compound, symmetry, system, theory, remark, result, measured
C3Mo2Ti2, R3m, -, PBEsol, -, crystal density 6.924 g cm⁻³; mean nearest-neighbor separation 2.099 Å; a-axis length 3.039 Å; c-axis lattice parameter 29.11 Å; d_avg (Mo site to first-shell neighbours) 2.128 Å, -
PrTeCl, P4/nmm, -, LC-ωPBE, -, net magnetic moment μ 0.67 Bohr magnetons per atom, -
Ca2Ag2GaSn3, Cm, at 0.5 GPa, HSE06, -, mean atomic volume 23.8 A^3/atom, -
Rb2K2Pb2SnSi, Amm2, -, r2SCAN, -, crystal density 4.036 g cm⁻³; mean nearest-neighbor separation 3.166 Å; a-axis length 7.456 Å; cell length b 11.04 Å; c-axis lattice parameter 8.100 Å; mean distance between the lead site and the 2 closest atoms 2.831 Å, -
Co5Cu2, C2/m, -, N12, -, net magnetic moment μ 1.08 Bohr magnetons per atom, -
C4SiTaTi2, P3m1, -, HSE06, -, D(E) averaged from about 0.2 eV below to about 0.2 eV above EF 0.245 states/eV per atom, -
SSb8Se5Te6, Cm, uniaxially strained by -1.5% along [100], r²SCAN+D3(BJ), -, longest Se bond length in the first coordination shell 2.879 Å; average transverse strain 0.324 %, -
Sc3InAl2N6, Amm2, -, B1WC, -, calculated bandgap 1.79 eV, -
FeMnPd2, I4/mmm, -, r2SCAN, not the ground state, mean atomic volume 14.5 A^3/atom, -
Pt5Si2Y2, P4/mmm, -, r2SCAN, -, single-crystal elastic constant C44 88.08 GPa; VRH Poisson's ratio 0.340; polycrystalline P-wave velocity 4.364 km s⁻¹; polycrystalline shear wave velocity 2.148 km s⁻¹; Debye temperature derived from elastic moduli 278.5 K, -
Nb7Ti, I4/mmm, -, PBEsol, -, single-crystal elastic constant C33 241.7 GPa; single-crystal elastic constant C44 14.60 GPa; VRH Poisson's ratio 0.427; polycrystalline P-wave velocity 4.987 km s⁻¹; polycrystalline shear wave velocity 1.785 km s⁻¹; Debye temperature derived from elastic moduli 233.1 K, -
InAl3BAs5, Cm, -, HSE06, -, average electron effective mass 0.40 m_0, -
MgO7Pb2Si2, P-421m, -, PBEsol, -, lowest optical phonon frequency at Γ (imaginary shown as negative) 35.96 cm-1; direction-averaged optical dielectric constant 3.869; polarization-averaged long-wavelength refractive index 1.967; birefringence (ne − no) 0.051, -
F6HfTa, Fm-3m, -, WC, "doubtful: a missing or small moment may come from starting with too little spin, or none", mean atomic volume 17.3 A^3/atom, -
ZnGeAs2, R3m, -, HSE06, doubtful: it includes the strain energy of another functional's geometry, formation enthalpy -0.16 eV per atom, ZnGeAs2 (I-42d): formation enthalpy -73.2 kJ/mol
ferruccite (sodium fluoroborate), -, uniaxially strained by +1.2% along [001], PBEsol, -, a-axis length 6.829 Å; cell length b 6.148 Å; c-axis lattice parameter 6.917 Å; crystal density 2.511 g cm⁻³; mean nearest-neighbor separation 1.566 Å; minimum first-shell distance around Na 2.340 Å, "NaBF4 (Cmcm): a = 6.842, b = 6.272, c = 6.795 Å (293 K, synchrotron powder XRD, on the paper's own axes); unstrained NaBF4 (ferruccite, Cmcm): density 2.496 g/cm³"
Co3Ru3Al5Ge, Cmm2, -, OFR2, -, D(E) averaged from about 0.4 eV below to about 0.4 eV above EF 0.497 states/eV per atom, -
hcp Fe, P63/mmc, spins parallel, r2SCAN, doubtful: it relaxed to a cell whose proportions differ from the given one's by over 8%, mean atomic volume 12.2 A^3/atom, "Fe (Im-3m): volume 11.70 Å³/atom (8 K, diffraction)"
beta-indium monoselenide, -, applied [11-20]–[1-100] shear of +2.25%, rev-vdW-DF2, -, E(ε) − E(0) 0.988 meV/atom; shearing stress 0.469 GPa, -
CuS7Sc3Si, P63, -, PBEsol, -, mean atomic volume 17.5 A^3/atom, -
AgI3, R-3m, under 1.5 GPa pressure, CAM-B3LYP, -, calculated bandgap 3.26 eV, -
HgZnSSe, P63mc, -, PET-OMat-S (machine-learned potential), -, G_VRH 21.33 GPa; Young's modulus E in the Hill approximation 56.28 GPa; single-crystal elastic constant C11 78.69 GPa; single-crystal elastic constant C12 39.57 GPa; single-crystal elastic constant C13 33.41 GPa; single-crystal elastic constant C33 98.17 GPa, -
HfSe8Ti2Zr, -, "two-dimensional structure, uniaxial strain εyy = -0.5%, y in-plane and ⊥ shortest lattice vector", MS2, doubtful: the gap is so narrow that the bands may be crossed or inverted, calculated bandgap 0.14 eV, -
orthorhombic CuO2Sr, -, uniaxially strained by -3.6% along [001], r2SCAN, -, mean atomic volume 14.1 A^3/atom, -
FeNi6Pd2, C2/m, -, EAM (force field), -, bulk modulus B0 151 GPa, -
KYZnCl6, P312, -, PET-OMat-S (machine-learned potential), -, G_VRH 6.29 GPa; Young's modulus E in the Hill approximation 16.65 GPa; single-crystal elastic constant C11 35.05 GPa; single-crystal elastic constant C12 17.92 GPa; single-crystal elastic constant C13 9.87 GPa; single-crystal elastic constant C33 14.64 GPa, -
Cr2GaN, R3m, "AFM, alternating (11-20) planes", PBEsol, -, D(E) averaged from about 0.4 eV below to about 0.4 eV above EF 0.827 states/eV per atom; largest single-site spin moment (m_max) 1.380 Bohr magnetons; E − E(FM start) -24.83 meV per Cr atom, "Cr2GaN (P63/mmc): ordered moment 1.56 μB (for Cr, 6 K, neutron powder diffraction)"
CuMnO2, R-3m, -, r2SCAN, -, mean atomic volume 11.5 A^3/atom, CuMnO2 (C2/m): volume 11.38 Å³/atom (diffraction)
Cu2S5Sr2U, C2/m, uniaxially strained by +3% along [001], HISS, -, largest single-site spin moment (m_max) 1.882 Bohr magnetons, -
HgSnSeTe, P63mc, at 4.5 GPa, LDA, -, reflectance at 589 nm 41.06 %; index of refraction at 589 nm 3.916; k at 589 nm 1.552; index of refraction at 193 nm 1.198; k at 193 nm 2.149, -
theta-aluminum oxide, C2/m, -, DD-r²SCANH, -, calculated direct band gap 8.769 eV, Al2O3 (R-3c): band gap 9.0 eV
InNaSnTe4, I-4, -, MACE-MPA-0 (machine-learned potential), -, lowest optical phonon frequency at Γ (imaginary shown as negative) 42.16 cm-1, -